Within PBEsol, Li<sub>2</sub>Sn<sub>2</sub>C<sub>3</sub> in No. 160 is found to have an average volume per atom of 13.9 Å^3/atom.
Experiment gives BaZrO3 (Pm-3m) at ambient pressure a volume of 14.73 Å³/atom (diffraction). Within PBEsol, cubic perovskite BZO (at a pressure of 3 GPa) is found to have an average volume per atom of 14.5 Å^3/atom.
In the lab, Y2Si2O7 (C2/m) at ambient pressure shows a volume of 12.92 Å³/atom (280 K, diffraction). YDS in No. 227 (at a pressure of 6 GPa) was studied in CHGNet 0.3.0 (machine-learned potential), where its average volume per atom equals 10.2 Å^3/atom.
Experimentally, P3N5 (Imm2) at ambient pressure has a volume of 9.25 Å³/atom (diffraction). Within rev-vdW-DF2, γ-phosphorus(V) nitride (at a pressure of 2 GPa) is found to have an average volume per atom of 9.3 Å^3/atom.
Within PET-OMat-S (machine-learned potential), Ga<sub>2</sub>AlP<sub>2</sub>As in No. 156 is found to have an average volume per atom of 21.8 Å^3/atom.
Ta<sub>4</sub>NiAl<sub>11</sub> in No. 21 was studied in SevenNet-0 (machine-learned potential), where its average volume per atom equals 15.7 Å^3/atom.
Fe<sub>2</sub>PtNi<sub>9</sub> in No. 123 was studied in PBE, where its average volume per atom equals 11.5 Å^3/atom.
SmFe9Zn2 in P63/mmc was studied in PBE, where its average volume per atom equals 13.7 Å^3/atom.
Within LDA, B<sub>3</sub>P<sub>2</sub>As in No. 119 (uniaxial strain ∥ [100]: +1%) is found to have an average volume per atom of 12.1 Å^3/atom.
Mg<sub>3</sub>Be<sub>3</sub>Zn<sub>2</sub>S<sub>8</sub> in No. 12 (at a pressure of 4 GPa) was studied in PBE, where its average volume per atom equals 15.3 Å^3/atom.
MnCoNi<sub>6</sub> in No. 25 was studied in PET-OMat-S (machine-learned potential), where its average volume per atom equals 11.0 Å^3/atom.
Within r2SCAN, Ag<sub>2</sub>ClF in No. 123 is found to have an average volume per atom of 18.1 Å^3/atom.
Measurements on unstrained CaCoSi2O6 (C2/c) find a volume of 11.09 Å³/atom (diffraction). Within rigid-ion Morse (force field), CaCoSi2O6 in C2/c (-2% uniaxial strain along [010]) is found to have an average volume per atom of 11.2 Å^3/atom.
BaLaNiO4 in Cmcm was studied in PBE+U, where its average volume per atom equals 14.2 Å^3/atom.
SnSi4C2Ge3 in Cm (-2% uniaxial strain along [001]) was studied in PBEsol, where its average volume per atom equals 17.0 Å^3/atom.
BaSrZr<sub>2</sub>O<sub>6</sub> in No. 38 was studied in rigid-ion Morse (force field) (remark: doubtful), where its average volume per atom equals 14.6 Å^3/atom.
Experimentally, unstrained KAg2AsO4 (I-42m) has a volume of 15.42 Å³/atom (293 K, diffraction). Within PBE, KAg<sub>2</sub>AsO<sub>4</sub> in No. 121 (uniaxial strain ∥ [110]: -1.5%) is found to have an average volume per atom of 16.2 Å^3/atom.
Experiment gives unstrained GeS2 (I-42d) a volume of 22.88 Å³/atom (diffraction). Within PET-OMat-S+D3(BJ) (machine-learned potential), germanium(IV) sulfide in No. 72 (biaxial ε<sub>∥</sub> = -1.2%, (001) plane) (remark: doubtful: it relaxed to a cell whose proportions differ from the given one's by over 8%) is found to have an average volume per atom of 25.1 Å^3/atom.
CsScCl4 in P42/nmc (+1% biaxial strain in the (001) plane) was studied in PBEsol, where its average volume per atom equals 37.9 Å^3/atom.
NbMnB<sub>4</sub> in No. 47 (uniaxial strain ∥ [010]: +1.5%) was studied in MACE-MPA-0 (machine-learned potential), where its average volume per atom equals 8.8 Å^3/atom.
In experiments on unstrained La3NbO7 (Cmcm), the volume is 15.01 Å³/atom (diffraction). Within PET-MAD-S 1.6 (machine-learned potential), La<sub>3</sub>NbO<sub>7</sub> in No. 63 (uniaxial strain ∥ [100]: -1.2%) is found to have an average volume per atom of 14.8 Å^3/atom.
WMo<sub>3</sub>S<sub>4</sub>Se<sub>4</sub> in No. 156 (uniaxial strain ∥ [11-20]: +1.5%) was studied in GFN1-xTB (tight binding) (remark: doubtful: it relaxed to a cell whose proportions differ from the given one's by over 8%), where its average volume per atom equals 18.7 Å^3/atom.
In the lab, unstrained MnSn2 (I4/mcm) shows a volume of 19.94 Å³/atom (157 K, diffraction). Within PET-OMat-S (machine-learned potential), MnSn2 in I4/mcm (-0.5% uniaxial strain along [100]) is found to have an average volume per atom of 19.3 Å^3/atom.
Mg5Zn2O7 in C2/m (+3% biaxial strain in the (100) plane) was studied in PBE, where its average volume per atom equals 10.2 Å^3/atom.
MgV<sub>6</sub>Ge<sub>6</sub> in No. 191 was studied in PBE, where its average volume per atom equals 15.5 Å^3/atom.
Within SevenNet-0 (machine-learned potential), Ca<sub>3</sub>ZrHf<sub>2</sub>O<sub>9</sub> in No. 123 is found to have an average volume per atom of 14.0 Å^3/atom.
CaSnMoO6 in P312 was studied in PBE, where its average volume per atom equals 14.0 Å^3/atom.
Experimentally, BaZnO2 (P3121) has a volume of 16.84 Å³/atom (diffraction). Within PBE, barium zinc oxide in No. 152 is found to have an average volume per atom of 17.6 Å^3/atom.
HfSiC2 in P3m1 was studied in SevenNet-0 (machine-learned potential), where its average volume per atom equals 13.0 Å^3/atom.
ordered Mg<sub>0.25</sub>Zn<sub>0.75</sub>S in No. 25 was studied in PBE, where its average volume per atom equals 20.9 Å^3/atom.
Within PBE, B5AlN6 in R3 (+1% uniaxial strain along [0001]) is found to have an average volume per atom of 6.7 Å^3/atom.
Fe2Cu2InAl in P-6m2 (at 5 GPa) was studied in PBE, where its average volume per atom equals 13.5 Å^3/atom.